Calculated properties

- CaMn$_{5}$O$_{7}$ (P2$_{1}$/m): hybrid DFT (HSE06) calculated energy band gap 1.9 eV
- CsTl$_{2}$IrBr$_{8}$ (P2/m): r²SCAN+rVV10 magnitude of the spin contribution to the iridium magnetic moment in the presence of SOC 0.04 μ_B, total spin magnetization with SOC 0.09 μB per formula unit
- MnSc$_{2}$S$_{4}$ (C2/m): r²SCAN + SOC Mn orbital moment for magnetization along the b axis 0.005 μ_B, orbital contribution to the Mn magnetic moment with spins oriented along [−0.03 0 1] 0.005 μ_B
- Ba2CoN2 (I4/mmm): r²SCAN shifted to the HSE06 gap n$_{o}$(589 nm) 2.87, n$_{c}$(589 nm) 3.19
- MnPd$_{4}$Au$_{4}$ (I4/mmm): r²SCAN + SOC orbital moment μ$_{L}$ of Mn for spins parallel to the c axis 0.013 μ_B, manganese orbital moment m$_{orb}$ for S ∥ a 0.017 μ_B
- CeCuAl3 (I4mm): DFT (r2SCAN) mean Bader atomic volume of cerium 21.9 Å3, mean Bader atomic volume of copper 25.8 Å3, mean Bader atomic volume of aluminum 15.8 Å3
- CuIn$_{2}$AsS$_{2}$ (I-4m2): DFT (r2SCAN) rms atomic displacement of copper per Cartesian direction at 298 K 0.143 angstrom, rms atomic displacement of indium per Cartesian direction at 298 K 0.115 angstrom, rms atomic displacement of arsenic per Cartesian direction at 298 K 0.112 angstrom, rms atomic displacement of sulfur per Cartesian direction at 298 K 0.106 angstrom
- InGa2N3 (Cc): DFT (r2SCAN) NLO coefficient d$_{powder}$ 2.96 pm/V, d$_{max}$ for E(2ω) ∥ E(ω) 4.61 pm/V, nonlinear optical Miller delta δ$_{M}$ 0.019 pm/V
- GdTlPo2 (R-3m): r²SCAN + SOC orbital contribution to the Gd magnetic moment with spins oriented along [0.50 1 0.44] 0.037 μ_B, orbital contribution to the Po magnetic moment with spins oriented along [0.50 1 0.44] 0.003 μ_B, gadolinium orbital moment m$_{orb}$ for S ∥ a 0.037 μ_B, polonium orbital moment m$_{orb}$ for S ∥ a 0.001 μ_B
- OsSe$_{2}$ (osmium diselenide) (C2/m), Mössbauer hyperfine parameters of 189Os: r²SCAN+rVV10 signed quadrupole coupling constant (QCC) of Os 13.04 mm/s, electric field gradient (EFG) V$_{zz}$ at osmium nuclei 18.3 ×10²¹ V/m², Os-site field-gradient asymmetry parameter 0.05
- Mg2GeSiN4 (Pmn21): DFT (r2SCAN) hole polaron effective mass 3.6 m_e
- MnFe$_{2}$Rh (I-4m2): r²SCAN + SOC MAE density -0.22 MJ/m³, MAE -0.024 meV per magnetic atom
- SrV$_{2}$O$_{6}$ (strontium metavanadate) (C2/m), $\mathrm{Vac_{O}}$ center, Wyckoff position 4i (0.02, 0, 0.68): r²SCAN with HSE06 band edges (remark: further charges may be stable; The perfect crystal gains by a distortion that a defect or a carrier set off in another calculation, so it is probably unstable at 0 K, and these numbers are for the undistorted form) (+/0) defect level above the top of the valence band 2.85 eV, (+/0) defect level below the bottom of the conduction band 1.15 eV
- ZrCo$_{5}$ (P6/mmm): r²SCAN + SOC MAE density 2.38 MJ/m³, MAE 0.23 meV per magnetic atom, magnetocrystalline anisotropy field μ₀H_A 5.3 T
- Cu$_{2}$MnBr$_{8}$ (P-1): r²SCAN+U+rVV10 m$_{h}$* at 19° from [1−10] 1.1 m_e, hole effective mass at 16° from the normal to the ab plane 12 m_e, m$_{h}$* at 19° from [110] 16 m_e
- 2H-YCuO$_{2}$: GW (G0W0 from r²SCAN) calculated energy band gap 4.2 eV; vs observed: YCuO2 (phase not stated): optical gap 3.5 eV
- BaAu$_{2}$Ga$_{2}$Sn (P-3m1), Mössbauer hyperfine parameters of 197Au: DFT (r2SCAN) quadrupole splitting ΔE$_{Q}$ of Au 1.33 mm/s, electric field gradient (EFG) V$_{zz}$ at gold nuclei 12.6 ×10²¹ V/m², Au-site field-gradient asymmetry parameter 0.00
- CsCl-type TiCo: r²SCANh E$_{form}$ -0.4 eV/atom; vs observed: formation enthalpy -82.6 kJ/mol (298 K, direct synthesis calorimetry)
- BiMgAuTe$_{3}$ (P2$_{1}$/m): r²SCAN+rVV10 electric field gradient (EFG) V$_{zz}$ at gold nuclei 30.1 ×10²¹ V/m², Au-site field-gradient asymmetry parameter 0.83, size of the Au NMR quadrupolar coupling C$_{Q}$ 398 MHz, position of the highest-frequency peak in the gold NQR spectrum 221 MHz
- NiAu4 (C2/m): DFT (r2SCAN) volume 16 Å^3/atom
- In(NO$_{3}$)$_{3}$ (indium(III) nitrate) (Cc): DFT (r2SCAN) In rms displacement from equilibrium along a, ⟨u_a²⟩^(1/2), at 298 K 0.128 angstrom, rms vibrational amplitude of In in the b direction at 298 K 0.128 angstrom, 298 K rms displacement ⟨u_c²⟩^(1/2) of indium atoms 0.119 angstrom, N rms displacement from equilibrium along a, ⟨u_a²⟩^(1/2), at 298 K 0.159 angstrom, rms vibrational amplitude of N in the b direction at 298 K 0.157 angstrom, 298 K rms displacement ⟨u_c²⟩^(1/2) of nitrogen atoms 0.144 angstrom
- MnTiS3 (R-3): DFT (r2SCAN) Néel transition temperature 84 K, mean-field critical temperature 106 K, Curie–Weiss θ -149 K, width of the magnon spectrum 13 meV, slowest magnon speed 4.7 km s⁻¹
- Sr$_{2}$AuO$_{2}$F (R-3m), Mössbauer hyperfine parameters of 197Au: DFT (r2SCAN) quadrupole splitting ΔE$_{Q}$ of Au -5.11 mm/s, electric field gradient (EFG) V$_{zz}$ at gold nuclei -48.2 ×10²¹ V/m², Au-site field-gradient asymmetry parameter 0.00
- Sr$_{6}$Bi$_{2}$O$_{11}$ (P1), n-type conduction: r²SCAN + SOC maximum PF/τ at 300 K 2.6 ×10¹⁰ W/(m K² s), maximum PF/τ at 600 K 5.8 ×10¹⁰ W/(m K² s), maximum PF/τ at 900 K 8.4 ×10¹⁰ W/(m K² s)
- phenacite-type germanium(IV) nitride, $\mathrm{Cr_{Ge}}$ center, at the chemical potentials of the host's decomposition phases: r²SCAN with HSE06 band edges formation energy E$_{f}$ of the defect with charge +2 for a Fermi level at the top of the valence band -0.03 eV, formation energy E$_{f}$ of the defect with charge +1 for a Fermi level at the top of the valence band 0.19 eV
- BaY$_{2}$O$_{4}$ (barium yttrium oxide) (Pnma), $\mathrm{Ba_{i}}$ center, defect formation energy minimized over growth conditions: r²SCAN with HSE06 band edges formation energy E$_{f}$ of the defect with charge +2 for a Fermi level at the top of the valence band -1.31 eV
- Ba$_{5}$Sb$_{2}$O$_{2}$ (P4/mmm): HSE06 + SOC intrinsic carrier concentration at 300 K 7.5e+12 cm^-3
- Ag$_{2}$CdSnSe$_{2}$S$_{2}$ (Fmm2): r²SCAN+rVV10 and r²SCAN hole polaron effective mass 0.45 m_e
- SiO$_{2}$(110) (I-42d) with a CuTe(001) (Pmmn) overlayer: r²SCAN+rVV10 with HSE06 band edges (remark: this method failed a lab check: a barrier's change between two metals on one substrate) φ$_{Bn}$ 2.58 eV, φ$_{Bp}$ 5.25 eV
- CaBi$_{6}$O$_{4}$(PO$_{4}$)$_{4}$ (P-1), hole carriers: HSE06 + SOC (remark: The holes are so heavy that they may hop rather than move in bands, which the calculation assumes) maximum PF/τ at 600 K 11 ×10¹⁰ W/(m K² s), maximum PF/τ at 900 K 13 ×10¹⁰ W/(m K² s)
- tetragonal STO (I4/mcm): GW (G0W0 from r²SCAN) calculated energy band gap 3.5 eV; vs observed: band gap 3.25 eV (perovskite, single crystal, 8 K, time-gated photoluminescence)
- tetragonal Hg₄TeSeS₂ (I-42m), S 2p3/2: hybrid DFT (HSE06) binding energy with respect to E$_{F}$ 160.57 eV